DFT results

When YBiO2Se (Cmcm) (+2.4% biaxial strain in the (100) plane) is calculated with rev-vdW-DF2, the computed bandgap energy is 1.3 eV.
When BAl4NAs4 (Imm2) is calculated with r²SCAN, the E_f is -0.3 eV per atom.
When ZrFe2Si2 (I4/mmm) is calculated with GGA-PBEsol, the density of states within about 0.2 eV of the Fermi energy is 0.811 states/eV per atom.
We ran DFT-LDA on Ga2Ir2Mg (P4/mbm) (at 1.5 GPa) and found that its V/N is 15 A^3/atom.
We ran PBEsol+SOC on IrErSi3 (I4mm) (-1.6% uniaxial strain along [001]) and found that its computed bandgap energy is 0.0 eV.
We ran HSE on Ga2Cu3Pd3 (Pmmm) and found that its computed bandgap energy is 0.0 eV.
We ran r2SCAN+D3(BJ) on C4F12O5Sb2 (C2/c) (at 3 GPa) and found that its V/N is 12 A^3/atom. Experimentally, C4F12O5Sb2 (C2/c) at ambient pressure has a volume of 14.76 Å³/atom (diffraction).
We ran HSE on SbAl4PAs4 (Imm2) and found that its computed bandgap energy is 0.0 eV.
We ran GGA-PBEsol on MgCu2SiS2Se2 (C2) (remark: doubtful) and found that its static k value is 10.
We ran DFT-LDA on Sn2Cu2PtCoZr2 (P-4m2) and found that its density of states within about 0.2 eV of the Fermi energy is 0.295 states/eV per atom.
When K2BaCd2Se4 (C2/m) is calculated with HSE, the computed minimum direct band gap is 2.270 eV.
We ran HSE on InZnAsSe (R3m) (+4.5% biaxial strain in the (0001) plane) and found that its unit cell dimension a is 4.390 Å, its unit cell dimension c is 19.91 Å, its density ρ is 5.007 g/cm^3, its avg. NN distance rNN is 2.546 Å, its shortest center-to-vertex distance in the As coordination polyhedron is 2.445 Å and its d_max from As to its first coordination shell is 2.654 Å.